DFT results

With r2SCAN, we obtain for zircon-type YVO$_{4}$ (remark: the highest of several in any direction) a Γ-point LO phonon wavenumber of 969 cm-1.
Measurements on Fe2O3 (R-3c) find a shear modulus of 91 GPa (hematite, 298 K), a Young's modulus of 200 GPa (hematite, approximate), a Poisson's ratio of 0.308 (hematite, polycrystal, 298 K, ultrasonic interferometry) and a C11 of 355.9 GPa (single crystal, 298 K, ultrasonic). Calculations on α-Fe$_{2}$O$_{3}$ [R-3c] with PBE+D3 yield an isotropic modulus of rigidity of 71.6 GPa, an aggregate Young's modulus of 189 GPa, an aggregate Poisson's ratio of 0.320, an elastic stiffness constant C$_{11}$ of 287 GPa, an elastic stiffness constant C$_{12}$ of 136 GPa and an elastic stiffness constant C$_{13}$ of 115 GPa.
When Cs5 P5 Se12 (P-4) is measured, the optical gap is 2.17 eV (approximate, absorption edge). Calculations on Cs5 P5 Se12 [P-4] (r2SCAN+rVV10 optimized structure) with PBE0 yield a calculated electronic band gap of 2.9 eV.
With HSE06, we obtain for Ba2 O4 Ti1 [P2$_{1}$/c] a unit cell dimension a of 6.164 Å, a lattice constant b of 7.672 Å, a unit-cell parameter c of 11.878 Å and a β of 117.43 °.
Calculations on H1 I3 O9 Sr1 [P2$_{1}$/c] with HSEsol yield an E$_{form}$ of -0.9 eV/atom.
With AM05, we obtain for beta-MgMoO$_{4}$ a unit cell dimension a of 10.335 Å, a lattice constant b of 9.344 Å, a unit-cell parameter c of 7.059 Å and a β of 106.67 °.
Measurements on BiB3O6 (C2) find a static permittivity of 12 (α, single crystal, 298 K, eps11 component, constant stress, impedance method). Calculations on BIBO (BiB$_{3}$O$_{6}$) with r²SCANh yield a static dielectric constant of 8.
When Bi1 Te2 Tl1 (R-3m) is measured, a = 4.526, c = 23.116 Å (CsCl2I type). With PBEsol, we obtain for Bi1 Te2 Tl1 [R-3m] a unit cell dimension a of 4.500 Å and a unit-cell parameter c of 23.100 Å.